DFT results

With DFT-PBEsol, we obtain for fcc Ni a c12 of 183.7 GPa, a c44 of 145.1 GPa and a maximum spin magnetic moment on a single atom of 0.650 μB. Experimentally, it has a C12 of 150 GPa (rounded values), a C44 of 122 GPa (fcc, single crystal) and an ordered moment of 0.6 μB (fcc, for Ni, 0 K, neutron diffraction).

Calculations on hexagonal SiC (space group P-6m2) with PET-MAD-S 1.6 (machine-learned potential) yield an average volume per atom of 8.7 Å³ per atom. Experiment gives SiC (R3m) a volume of 10.35 Å³/atom (diffraction).

With GFN1-xTB (tight binding), we obtain for tetragonal ordered GaP0.5As0.5 (space group P-4m2) (in the Al2PAs lattice) a bulk modulus B0 of 92 GPa.

With PET-OMat-S (machine-learned potential), we obtain for orthorhombic FeCo2Pt (space group Pmmm) an average volume per atom of 11.8 Å³ per atom.

Calculations on cubic LaAlO3 (space group Pm-3m) with DFT-PBE yield an average volume per atom of 11.2 Å³ per atom. As measured, LaAlO3 (Pm-3m) has a volume of 11.11 Å³/atom (diffraction).

Calculations on hexagonal DyFeCo4 (space group P-6m2) (under biaxial strain of -1% in the (0001) plane) with DFT-PBEsol yield a DOS within ~0.2 eV of EF of 2.021 states/eV per atom, a spin polarization P close to the Fermi level of -78.77 %, a maximum spin magnetic moment on a single atom of 4.605 μB, an E(ε) − E(0) of 2.116 meV/atom and an average in-plane normal stress (+ tensile, − compressive) of -3.117 GPa.

Calculations on NaGaSi2O6 (space group C2/c) (+1.5% uniaxial strain along [010]) with DFT-PBE yield an E(ε) − E(0) of 1.010 meV/atom and a uniaxial stress (tension positive) of 2.197 GPa.

With DFT-PBEsol, we obtain for VCr3Si4 (space group R3) (+1.6% biaxial strain in the (0001) plane) an average volume per atom of 12.3 Å³ per atom.

With SevenNet-0 (machine-learned potential), we obtain for Ti2CuAl (space group P4/mmm) (+1.8% shear strain between [001] and [110]) an E(ε) − E(0) of 0.739 meV/atom and a shearing stress (τ) of 0.864 GPa.

Calculations on orthorhombic HfGeSi2O8 (space group Imm2) (+2% (001) biaxial strain, out-of-plane dimension fixed) with AM05 yield a harmonic average of the effective mass of holes over crystal directions of 1.681 m0.

Calculations on monoclinic Rb4PdPtC4 (space group C2/m) (applied [010]–[100] shear of +4.5%) with DFT-PBEsol yield an E(ε) − E(0) of 1.586 meV/atom and a shearing stress (τ) of 0.446 GPa.

With DFT-PBEsol, we obtain for tetragonal AgCo2CuAl2 (space group P-4m2) (in the IrCo2CuAl2 lattice) a magnetic moment of 0.49 Bohr magnetons per atom.

Calculations on rhombohedral TiWN2 (space group R-3m) (at p = 1.5 GPa) with DFT-PBE yield a ΔV/V0 of -0.460 %.

With LAK, we obtain for rhombohedral ordered InP0.25As0.75 (space group R3m) a harmonic average of the effective mass of holes over crystal directions of 0.131 m0.

With MACE-MPA-0 (machine-learned potential), we obtain for hexagonal Cd2MgPb (space group P6_3/mmc) (remark: doubtful: it relaxed to a cell whose proportions differ from the given one's by over 8%) a lowest zone-center optical phonon frequency (negative if imaginary) of -73.45 cm^-1.

Calculations on rock salt LiH (uniaxially strained by +1% along [111]) with PET-MAD-S 1.6+D3(BJ) (machine-learned potential) yield an E(ε) − E(0) of 0.244 meV/atom and a uniaxial stress (tension positive) of 1.051 GPa.